Simulation summary

ZnBe2Te3 (Cc, No. 9); phonons at Γ and the response to a field (r2SCAN+rVV10); AMSET input static dielectric constant ε_0 9.0; effective POP energy 35 meV
Mn2InCr3Se8 (R-3m, No. 166); HSE06; mean atomic volume 22.8 Å^3/atom
MgZnPtO4 (P4122, No. 91); HSE06; calculated lowest direct bandgap 3.56 eV
Cu2HgSiS4 (Pmn21); derived from AMSET without the carriers' screening of phonons (r2SCAN's bands fitted to HSE06's, with spin-orbit coupling), and from the phonons' Boltzmann equation (r2SCAN); p-type zT_max at 600 K with κ_lat extrapolated from 300 K 0.53
AgIn5S8 (F-43m); r2SCAN+rVV10; a-axis lattice thermal conductivity at room temperature (r2SCAN, phonon BTE) 2.45 W m⁻¹ K⁻¹; κ_ph(300 K) parallel to b from the Peierls–Boltzmann equation at the r²SCAN level 2.45 W m⁻¹ K⁻¹; r2SCAN BTE lattice thermal conductivity along c at room temperature 2.45 W m⁻¹ K⁻¹; κ-weighted median phonon MFP (r2SCAN, BTE, 300 K) 61.7 nm; direction-averaged phonon thermal conductivity of the isotopically pure crystal at room temperature from the Boltzmann transport equation with r2SCAN 2.46 W m⁻¹ K⁻¹; 4-phonon to total scattering rate ratio for heat-carrying modes (phonon BTE, r2SCAN, 300 K) 10.7 %; vs experimental value: AgIn5S8 (alloy, Fd-3m): thermal conductivity = 2.6 W/(m K) (300 K, absolute steady-state method)
MgZrN2 (R-3m, No. 166); r2SCAN; mean atomic volume 11.5 Å^3/atom
pyrochlore Y2Ge2O7 (Fd-3m, No. 227); r2SCAN+U; magnetic moment 0.00 μ_B/atom
YCrO3 (Pnma); r2SCAN+U; thermal-conductivity-weighted median phonon mean free path Λ_50 at room temperature (Boltzmann transport, r2SCAN with Hubbard U) 64.3 nm; relative weight of four-phonon processes in the scattering of heat-conducting phonons at room temperature (r2SCAN+U Boltzmann transport) 6.0 %
Ca5Ta4O15 (P-3c1), (10-16) surface; r2SCAN; surface formation energy 1.06 J m-2
Ca11Al14O32 (C2, No. 5), (20-1) facet; r2SCAN (remark: may be polar); surface formation energy 1.30 J m-2
LaMgGeSi (I41/amd, No. 141); r2SCAN; magnetic moment 0.00 μ_B/atom
MgSb2O6 (P42/mnm, No. 136); Boltzmann equation in r2SCAN; proportion of κ_L due to wave-like phonon tunnelling at room temperature (Boltzmann equation, r2SCAN) 1.02 %; r2SCAN Boltzmann-transport lattice thermal conductivity anisotropy (highest/lowest direction) at room temperature 1.20; lattice thermal conductivity along the least conductive direction at room temperature (r2SCAN) 27.6 W m⁻¹ K⁻¹; mean fractional phonon linewidth at room temperature from r²SCAN Boltzmann transport calculations 0.71 %; direction-averaged lattice contribution to the thermal conductivity at room temperature from Boltzmann transport theory at the r2SCAN level 29.43 W m⁻¹ K⁻¹
Ba4TiO6 (R-3c, No. 167); r2SCAN; calculated E_g 3.10 eV
Ho4PtCu3 (Pm, No. 6); r2SCAN; mean atomic volume 21.0 Å^3/atom
SrLaSi4 (I-4m2); phonons alone in r2SCAN, at 300 K; r2SCAN electron mean free path at room temperature 8.1 nm
GdAlO3 perovskite, temperature: 300, grain: 20; r2SCAN; 4-phonon to total scattering rate ratio for heat-carrying modes (phonon BTE, r2SCAN, 300 K) 4.6 %; κ-weighted median phonon MFP (r2SCAN, BTE, 300 K) 81.7 nm